Calculated properties

[r2SCAN] LaAcO2(O2) [Cm]: volume = 16.4 Å³ per atom
[r2SCAN+rVV10] La6P2Se3S [C2/m]: volume = 27.5 Å³ per atom
[r2SCAN] Sr2Pd3AuSn4 [P-4m2]: volume = 23.7 Å³ per atom
[r2SCAN+U+rVV10] CsBiVCl6 [P312]: volume = 33.8 Å³ per atom
[r2SCAN+rVV10] RbAuUTeSe2 [Cmcm]: volume = 30.7 Å³ per atom
[r2SCAN] ordered Hf1.5Ti0.5Ru [P4/mmm]: volume = 17.9 Å³ per atom
[r2SCAN] YSc6Hf2 [P-6m2]: volume = 25.2 Å³ per atom
[r2SCAN+rVV10] cubic CsHgCl3 [Pm-3m]: volume = 29.5 Å³ per atom [experimental value: volume 32.20 Å³/atom (diffraction)]
[r2SCAN] Sc6Al2CO [Fm-3m]: volume = 17.4 Å³ per atom
[r2SCAN+U+rVV10] MnCl4 [P2/c]: volume = 22.9 Å³ per atom
[r2SCAN+rVV10] CaZrBi2 [R-3m]: volume = 29.6 Å³ per atom
[r2SCAN] TlAc(BO3)2 [C2/c]: volume = 13.1 Å³ per atom